Simulation summary

r2SCAN predicts that B$_{10}$N$_4$O$_9$ (#189) has a formation energy from the elements of -2.1 eV atom⁻¹.
r2SCAN predicts that NiPdSi$_2$ (#11) has an E$_{surf}$ for the lowest-energy termination of the most easily formed face of 1.41 J/m2, a Φ (lowest-energy face, lowest-energy termination) of 4.59 eV and a top-view Pd coverage of the most stable facet of 23 %.
r2SCAN+D4 predicts that GeH$_2$Si$_4$ (#63) has a calculated VBM–CBM gap of 1.2 eV.
r2SCAN predicts that the (0001) surface of La2Ni2Se (R-3m) has a surface formation energy of 1.0 J/m2.
HSE06 gives CuKO (#139) a mean atomic volume of 20 Å^3/atom. As measured, it has a volume of 19.82 Å³/atom (diffraction).
r2SCAN predicts that GaNa$_{26}$Nb$_7$O$_{32}$ (#1) has a formation energy from the elements of -2.3 eV atom⁻¹.
r2SCAN+rVV10 predicts that MgRhSb(1 0 1) (#62) has a work function φ of 3.9 eV.
r2SCAN+rVV10 predicts that HgCd7Te8 (F-43m) has a mean atomic volume of 35 Å^3/atom.